First-principles data

Formula  Space group  System  Theory  Remark  Result  observed
Al3 O6 Y1  R-3, no. 148  -  MACE-MPA-0 (machine-learned potential)  -  stiffness matrix element C44 66.61 GPa; Poisson's ratio (Hill) 0.260; vL (polycrystal) 8.655 km s⁻¹; shear sound speed (polycrystalline) 4.932 km s⁻¹; Debye temperature from elastic constants 739.4 K  -
C6 Cl4 Ru2 Te6  C2/m, no. 12  under 2 GPa  DD-RSH-CAM  -  calculated lowest direct bandgap 2.077 eV  -
B1 Fe1  P-6m2, no. 187  +1.5% uniaxial strain parallel to [1-100]  MACE-MPA-0 (machine-learned potential)  -  mean atomic volume 8.3 A^3/atom  unstrained B1 Fe1 (Pnma): volume 8.23 Å³/atom (300 K, diffraction)
Al1 Cu1 S2  P42/m, no. 84  -  DFT (r2SCAN)  -  harmonic mean of the directional hole effective masses 1.153 m0; VRH shear modulus G 8.08 GPa; aggregate Young's modulus Y (VRH) 20.30 GPa; stiffness matrix element C11 21.35 GPa; stiffness matrix element C12 4.49 GPa  Al1 Cu1 S2 (I-42d): hole mass 1.1 m_e (single crystal, heavy holes, topmost valence band V1, from exciton translation mass 1.0-1.3, exciton reflectivity analysis)
C7H9NO2Se  P1, no. 1  -  HSE06+D3  -  calculated lowest direct bandgap 5.221 eV  -
Rh4Zn3As  I4/mmm  -  DFT (r2SCAN)  -  E_form -0.48 eV per atom  -
O4 Si1 Sn1  P321, no. 150  -  WC  doubtful: it includes the strain energy of another functional's geometry  energy relative to the P63 ordering 2.112 meV per atom  -
C3 Ta2 Zr1  I4/mmm, no. 139  -2.4% uniaxial strain parallel to [100]  DFT (r2SCAN)  -  DOS near EF (about ±0.2 eV) 0.286 states/eV per atom; strain energy Es 10.75 meV per atom; tension-positive uniaxial stress -12.24 GPa  -
Rh3NiCu2  P4mm  -  r²SCAN-L  doubtful: it includes the strain energy of another functional's geometry  E_form 0.05 eV per atom  -
C1 Hf4 N1  I-4m2, no. 119  -  MACE-MPA-0 (machine-learned potential)  -  compression modulus 170 GPa  -
Mo2GaC MAX phase  P63/mmc  -1.6% uniaxial strain along [0001]  MS0  -  DOS near EF (about ±0.2 eV) 0.525 states/eV per atom; strain energy Es -0.624 meV per atom; tension-positive uniaxial stress -2.727 GPa  -
Fe2 Mn3 Pd1  P3m1, no. 156  lattice fixed to that of Mn3Fe2Ni  PET-OMat-S (machine-learned potential)  -  stiffness matrix element C44 90.29 GPa; Poisson's ratio (Hill) 0.273; vL (polycrystal) 6.122 km s⁻¹; shear sound speed (polycrystalline) 3.423 km s⁻¹; Debye temperature from elastic constants 511.3 K  -
Fe4Co4PtNi  Amm2  at 15 GPa  DFT (PBEsol)  -  total magnetic moment per atom 1.55 μ_B/atom  -
Ti  P6/mmm, no. 191  +1% strain along [0001], no Poisson relaxation  HSE12s  -  calculated bandgap energy 0.00 eV  unstrained Ti (P63/mmc): band gap 0 eV (a metal, no gap)
Hf1 La2 Mg1 O6  R-3, no. 148  -  SevenNet-l3i5 (machine-learned potential)  -  lowest zone-center optical phonon frequency (negative if imaginary) -40.61 cm^-1  -
AgInSeS  R3m  -  PET-OMAD-S (machine-learned potential)  -  E_form -0.35 eV per atom  -
Se2 Te4 V3  P3m1, no. 156  lattice fixed to that of Mo3Se2Te4  HSE06+D3(BJ)  -  calculated bandgap energy 0.00 eV  -
Bi2 Ge3 S3 Te3  R3m, no. 160  -  r²SCAN+SOC  -  calculated bandgap energy 0.00 eV  -
Cu2Sb-type MnAlGe  P4/nmm, no. 129  ε_biax = -0.75% in the (001) plane  HISS  -  calculated bandgap energy 0.00 eV  unstrained MnAlGe (P4/nmm): band gap 0 eV (metallic, no gap)
As1 Ca2 Cs2 P1  P4mm, no. 99  lattice fixed to that of Cs2Sr2PAs  DFT (r2SCAN)  -  VRH shear modulus G 9.41 GPa; aggregate Young's modulus Y (VRH) 22.86 GPa; stiffness matrix element C11 36.28 GPa; stiffness matrix element C12 -0.60 GPa; stiffness matrix element C13 7.20 GPa  -
Ag1 Al3 Ni1  Cm, no. 8  -  OFR2  doubtful: it includes the strain energy of another functional's geometry  E_form -0.20 eV per atom  -
Hf1 O6 Sn1 Sr2  Fm-3m, no. 225  under 10 GPa  DFT (LDA)  -  calculated lowest direct bandgap 4.498 eV  -
Co2 Fe1 Ni2 Pt1  Amm2, no. 38  ordered Amm2 structure with 57% unlike-atom pairs  OFR2  -  total magnetic moment per atom 1.32 μ_B/atom  -
B4 Zr5  R-3m, no. 166  -  DFT (r2SCAN)  -  E_form -0.44 eV per atom  -